Computed values

compound & space group & system & experimental value & method & remark & result \\
\hline
InGaBAs3 & P3m1 & (11-20) surface, 5.8 Å film & - & PBEsol & - & calculated direct gap Eg,dir 0.509 eV \\
GeSiO4 & C222_1, no. 20 & - & - & PBE0@PBE & - & calculated direct gap Eg,dir 7.177 eV \\
(001) rock-salt CsCl surface & Fm-3m, no. 225 & film 13.8 angstroms in thickness & CsCl (Pm-3m): ionisation energy = 7.71 eV (photoelectric threshold) & r2SCAN+D3(BJ) & - & ionization energy 6.07 eV \\
(11-20) Ge2Sn surface & P-3m1, no. 164 & film thickness: 8.6 Å, termination: H & - & r²SCAN & - & E_vac − E_CBM 3.81 eV \\
RbKBa6 & P-6m2, no. 187 & neutral Rb on the Ba site (site 1 of 2), cell size N_atoms = 24 & - & r2SCAN+SOC & - & average DOS within approximately ±0.4 eV of the Fermi level 1.512 states/eV per atom \\
InAl2Sb3 & P3m1, no. 156 & neutral Al vacancy defect (site 2 of 2), cell size N_atoms = 24 & - & PBEsol+D3 & - & calculated maximum gap around the Fermi energy 0.627 eV; calculated HOMO-LUMO gap 0.000 eV \\
In4AlGaP2As4 & P1, no. 1 & - & - & SevenNet-l3i5 (machine-learned potential) & - & bulk modulus B 56 GPa \\
ZnCd & C2/m, no. 12 & - & - & PBEsol & - & average bond length from Zn to its 12 closest atoms 2.945 Å; average bond length from Cd to its 12 closest atoms 3.014 Å \\
Zr2BC & R-3m, no. 166 & Hf substituting for Zr, 1 out of 14 & - & PBE & - & cell length a 3.355 Å; length of lattice vector c 16.93 Å; ⟨dNN⟩ (dopant site, 6-fold coordination) 2.388 Å; relative change in volume per atom -0.219 % \\
(11-20) MgCdSSe surface & P3m1, no. 156 & film 8.3 angstroms in thickness & - & r²SCAN & - & ionization energy 6.32 eV \\
NaH3SeO5 & Cc, no. 9 & - & - & PBEsol & doubtful: two programs disagree under PBEsol & hole eff. mass (directional harmonic avg.) 7.870 m₀ \\
MnNbAs2 & P-3m1, no. 164 & - & - & MACE-MPA-0 (machine-learned potential) & - & bulk modulus B 81 GPa \\
Al3PAs2 & I-4m2, no. 119 & - & - & PBE & - & atomic volume 22.6 Å^3/atom \\
Ti2SiGe & C2/m, no. 12 & - & - & r²SCAN & - & average DOS within approximately ±0.2 eV of the Fermi level 0.511 states/eV per atom; mean Fermi velocity ⟨vF⟩ 3.591 10⁵ m/s \\
Sn2S3Se & C2/m, no. 12 & 2D form, 1 monolayer & - & r2SCAN+D3(BJ) & - & cleavage energy 0.28 J m⁻² \\
(110) CuInTe2 surface & I-42d, no. 122 & film 6.5 angstroms in thickness & - & LDA & - & E_surf 0.48 J m⁻² \\
CuTe2Cl & P2_1/c, no. 14 & - & volume = 27.39 Å³/atom (diffraction) & PBE+D3(BJ) & - & atomic volume 26.0 Å^3/atom \\
(11-20) AgSnSe2 surface & R-3m, no. 166 & film 4.1 angstroms in thickness & - & PBE & - & E_vac − EF 5.06 eV \\
alpha-quartz SiO2 & P3_121, no. 152 & - & volume = 12.62 Å³/atom (diffraction) & SevenNet-0+D3(BJ) (machine-learned potential) & - & atomic volume 12.6 Å^3/atom \\
(001) WGeSi surface & C2/m, no. 12 & film 6.1 angstroms in thickness & - & PBE & - & mean nearest-neighbor separation 2.617 Å; slab thickness between the outermost nuclei 4.949 Å; min. internuclear distance 2.597 Å \\
Pb2OFCl & Cmme, no. 67 & - & volume = 20.61 Å³/atom (diffraction) & PBE & - & atomic volume 21.8 Å^3/atom \\
(11-20) HgZn4S5 surface & R3m, no. 160 & film 7.7 angstroms in thickness & - & PBEsol & - & E_vac − E_CBM 4.14 eV \\
SnGePAs & Cm, no. 8 & neutral native Ge interstitial, cell size N_atoms = 36 & - & PBE & - & average DOS within approximately ±0.4 eV of the Fermi level 0.278 states/eV per atom \\
InGaSe2 & Pm, no. 6 & - & - & HSE06@PBE & - & calculated band gap 1.10 eV \\
Ti8Mn4Be3Os & Pm-3m, no. 221 & - & - & PBE & - & cell length a 5.979 Å \\
WMoTe4 & Cm & sheet, 2 layers & - & LDA & - & calculated band gap 0.93 eV \\
demicheleite-(I) (BiSI) & - & (010)-oriented surface, film 8.3 angstroms in thickness & - & PBEsol & - & mean nearest-neighbor separation 2.688 Å; slab thickness between the outermost nuclei 6.722 Å; min. internuclear distance 2.528 Å \\
LaBiO2I2 & P4mm & sheet, 2 layers & - & HSE06@PBE & doubtful & ionization energy 6.97 eV \\
CdH2O2 & P-3m1, no. 164 & - & - & r2SCAN+rVV10 & - & hole eff. mass (directional harmonic avg.) 1.137 m₀ \\
BiSb3Se2Te4 & - & Pb substituting for Sb (site 1 of 3) in a sheet, 1 out of 6 & - & PBE & - & E_vac − EF 5.09 eV \\
Sc3In2AlN6 & C2/m, no. 12 & - & - & LDA & - & heat of formation -1.35 eV per atom \\
TiIrO3 & R3c, no. 161 & - & - & revPBE & - & atomic volume 11.1 Å^3/atom \\